Computed values

Formula  Symmetry  System  Theory  Remark  Result  expt.
S2I2  Aea2  -  r²SCAN  -  electronic contribution to the dielectric constant 6.42; lowest zone-center optical phonon frequency 31 cm⁻¹; highest phonon frequency at Γ with the non-analytical term correction 498 cm⁻¹; mean infrared-active phonon frequency 46 cm⁻¹  -
Na2TeO4 (sodium tellurate(VI))  Imma  -  r²SCAN, of the electrons alone, at long wavelengths  -  real part of the refractive index 1.674; Δn 0.275  -
Zn5Al  Cmmm  -  PBEsol, at 300 K with vibrations  -  PBEsol volume at 300 K including vibrational effects 14.95 Å³/atom  -
Sr2NF  I41/amd  -  HSE  -  theoretical band-gap energy 2.00 eV  -
shandite Rh3Tl2S2  -  -  r²SCAN  -  electrical resistivity at 300 K 91.9 uOhm cm  -
MgGa2ZrN4  R3m  -  GGA-PBEsol  -  theoretical band-gap energy 1.66 eV  -
Ba2Pd2Si  Fdd2  -  r²SCAN  -  formation enthalpy -0.68 eV per atom  -
CaGaCH  P4/nmm  -  the Wannier-Mott model (on r²SCAN's masses and permittivity)  -  effective Bohr radius of the Mott-Wannier exciton 21.6 Å; exciton binding energy E_b (Wannier–Mott model) 0.043 eV  -
NaGaS  C2/m  -  r²SCAN  -  net spin moment 0.00 μ_B/atom  -
Au2BrF  Cmm2  -  optB86b-vdW  -  net spin moment 0.00 μ_B/atom  -
CsCuF6  R-3  -  the Bethe-Salpeter equation (on r²SCAN's bands)  -  E_b^BSE (lowest singlet exciton) 3.064 eV; E(first bright exciton) − E(S_1) 1340 meV; total oscillator strength density of the lowest-lying bright exciton 0.17 per nm³; singlet–triplet energy gap ΔE_ST 494.8 meV  -
LiMoN2  P6_3/mmc  -  r²SCAN  -  formation enthalpy -0.64 eV per atom  LiMoN2 (R3): formation enthalpy = -390 kJ/mol (high-temperature calorimetry)
CsCl-type rubidium iodide  Pm-3m  -  HSE  -  theoretical E_g^dir 4.83 eV  RbI (rocksalt, Fm-3m): band gap = 6.1 eV
Rb6CdBr8F32  P222  -  r²SCAN+rVV10  -  mass density 3.63 g/cm^3; E_hull (compound itself excluded from the hull) 21 meV atom⁻¹; cohesive energy 2.66 eV per atom  -
NaLi2Sb  Fm-3m  carriers: electrons  a thermal average over PBEsol's bands (fitted to HSE06's)  -  HSE06 conductivity effective mass of electrons 0.275 m_e  -
MgCo6P4  P-6m2  -  r²SCAN  the magnetic order is undecided  maximum on-site magnetic moment 0.49 μB; net magnetization 0.19 T; absolute DOS spin polarization at E_F 27 %; energy of the lowest non-ferromagnetic order relative to the ferromagnetic state 3 meV per magnetic atom  -
YThC2  R-3m  -  r²SCAN  -  formation enthalpy -0.26 eV per atom  -
1T-zirconium(IV) telluride  P-3m1  -  r²SCAN  -  −ε′/ε″ (250 nm) 0.09; reflectivity at 250 nm 44 %; daylight transmittance at a film thickness of 10 nm 61 %; polarised reflectance contrast ΔR at 250 nm 3 points  -
Hg2Ge2O5  C2  -  r²SCAN  -  high-frequency dielectric constant ε_∞ (r2SCAN) 3.34  -
ZrNBr (zirconium nitride bromide)  I-4m2  -  r²SCAN+rVV10  -  mass density 4.78 g/cm^3; E_hull (compound itself excluded from the hull) 136 meV atom⁻¹; cohesive energy 5.89 eV per atom  -
LuYSc2O6  Pmc21  temperature: 300  r²SCAN  -  r2SCAN Boltzmann-transport lattice thermal conductivity κ_l along the best-conducting direction at 300 K 2.12 W/(m K); minimum principal component of κ_ph(300 K) from the BTE at the r²SCAN level 2.09 W/(m K); lattice thermal conductivity anisotropy ratio κ_max/κ_min at 300 K (BTE, r2SCAN) 1.01; isotropic average of the lattice thermal conductivity tensor at 300 K without isotopic disorder (phonon Boltzmann equation, r2SCAN meta-GGA) 2.11 W/(m K); mean phonon Γ/ω (r2SCAN, 300 K) 4.7 %; Wigner coherence term as a fraction of the total lattice thermal conductivity at 300 K (r2SCAN, Boltzmann transport) 28 %  -
ThRh3C  Pm-3m  -  r²SCAN  -  mean atomic volume 15.3 Å³/atom  -
MgSO4·H2O  C2/c  -  r²SCAN+rVV10  -  mass density 2.64 g/cm^3; E_hull (compound itself excluded from the hull) -26 meV atom⁻¹; cohesive energy 4.49 eV per atom  density = 2.57 g/cm³
Ca4AsCl5  Cmmm  -  r²SCAN with independent particles and HSE06's gap, where absorption reaches 1 per μm  by direct transitions alone, 0.20 eV above the indirect gap  threshold energy hν for an absorption coefficient of 1 per micron 2.99 eV  -
Cu2GeS3 (copper germanium sulphide)  Cmc2_1  -  r²SCAN  -  theoretical Kane parameter E_p for the transition across the lowest direct bandgap 3.02 eV  -
LiVMo3O12  Pm  -  r²SCAN+rVV10  -  mean atomic volume 12.4 Å³/atom  -
SnCl2F2 (tin(IV) dichloride difluoride)  Immm  -  r²SCAN  -  electric field gradient V_zz at the Cl site 28.07 10²¹ V/m²; field-gradient asymmetry (V_xx − V_yy)/V_zz at the Cl nucleus 0.15; NQR frequency ν(³⁵Cl) 27.83 MHz; ³⁵Cl NQCC 55.46 MHz  -
LiMgCd3P3  Cm  -  r²SCANh  -  formation enthalpy -0.46 eV per atom  -
CsTiCl3 (cesium trichlorotitanate(III))  P-6m2  -  GGA-PBE  -  mass density 3.30 g/cm^3; E_hull (compound itself excluded from the hull) 17 meV atom⁻¹; cohesive energy 3.81 eV per atom  -
Be2ZrN2  P-3m1  -  r²SCAN+rVV10  -  −ε′/ε″ (633 nm) 1.54; reflectivity at 633 nm 61 %  -
VRuP  Pnma  -  r²SCAN  -  current spin polarization P (majority minus minority) 0.0 %; smallest principal value of the plasma frequency tensor 1.21 eV; free-carrier plasma frequency along the direction where it is highest 1.37 eV; resistivity–MFP product 56.9 10⁻¹⁶ Ω m²; resistivity × electron MFP, best axis 51.4 10⁻¹⁶ Ω m²; resistivity–mean free path product along the least favorable axis 65.7 10⁻¹⁶ Ω m²  -
Y8Ge5C2  I-4  -  r²SCAN  -  mass density 5.49 g/cm^3; E_hull (compound itself excluded from the hull) 55 meV atom⁻¹; cohesive energy 5.34 eV per atom; DOS at E_F 0.54 per eV per atom  -